Simulation summary

rutile ZnF2 by LDA => mean atomic volume 11.2 A^3/atom; vs measured: volume = 11.55 Å³/atom (diffraction)
LiC in Immm by PET-MAD-S 1.6 (machine-learned potential) => mean atomic volume 11.8 A^3/atom; vs measured: volume = 11.99 Å³/atom (diffraction)
Ag3ClF2 in I4/mmm by PET-MAD-S 1.6 (machine-learned potential) => mean atomic volume 17.3 A^3/atom
VMnC in I-4m2 by MACE-MPA-0 (machine-learned potential) => mean atomic volume 10.4 A^3/atom
Mo3FeAl2 in P4mm by PET-OMat-S (machine-learned potential) => mean atomic volume 14.7 A^3/atom
Co3CuAg2Sn2 in Pmm2 by GGA-PBEsol => mean atomic volume 14.5 A^3/atom
diamond cubic Si in Fd-3m by optB86b-vdW => mean atomic volume 20.3 A^3/atom; vs measured: volume = 20.02 Å³/atom (diffraction)
RuNi in R-3m by CHGNet 0.3.0 (machine-learned potential) => mean atomic volume 12.6 A^3/atom
BiSb in R3m by SevenNet-l3i5 (machine-learned potential) => mean atomic volume 34.5 A^3/atom
Cs4BiNbBr3Cl9 in Cm by MACE-MPA-0 (machine-learned potential) (remark: doubtful: it relaxed to a cell whose proportions differ from the given one's by over 8%) => mean atomic volume 40.7 A^3/atom
PtS2 in P-3m1 by PET-OMat-S+D3(BJ) (machine-learned potential) => mean atomic volume 17.2 A^3/atom; vs measured: volume = 18.26 Å³/atom (diffraction)
AlH3 in Fd-3m by AM05 => mean atomic volume 11.9 A^3/atom; vs measured: AlH3 (Pnnm): volume = 9.52 Å³/atom (293 K, diffraction)
H2CdO2 in P-3m1 by MACE-MPA-0+D3(BJ) (machine-learned potential) => mean atomic volume 10.1 A^3/atom; vs measured: H2CdO2 (Cm): volume = 9.85 Å³/atom (diffraction)
Ga3As2P in I-4m2 by r2SCAN+rVV10 => mean atomic volume 21.7 A^3/atom
Sn3Ge4Si3 in Cm by GGA-PBEsol => mean atomic volume 25.3 A^3/atom
Cu2SSe in P3m1 by PBE+D3(BJ) => mean atomic volume 17.8 A^3/atom
Ge2N2O in Cmc2_1 by MACE-MPA-0+D3(BJ) (machine-learned potential) => mean atomic volume 13.8 A^3/atom; vs measured: volume = 13.68 Å³/atom (diffraction)
Ni3In2Sb2 in Cm by MACE-MPA-0 (machine-learned potential) => mean atomic volume 18.4 A^3/atom
NbSnS4 in P2/m by PBE+D3(BJ) => mean atomic volume 21.0 A^3/atom
FeSbAs in Pmn2_1 by MACE-MPA-0 (machine-learned potential) => mean atomic volume 17.5 A^3/atom
AgCu in R-3m by EAM (force field) => mean atomic volume 14.9 A^3/atom
Mg2Zn in I4/mmm by PET-OMAD-S (machine-learned potential) => mean atomic volume 19.0 A^3/atom
GeBiSbTe4 in R3m by rVV10 => mean atomic volume 33.4 A^3/atom
HP3-SiS2 by MACE-MPA-0 (machine-learned potential) => mean atomic volume 23.2 A^3/atom; vs measured: volume = 21.34 Å³/atom (diffraction)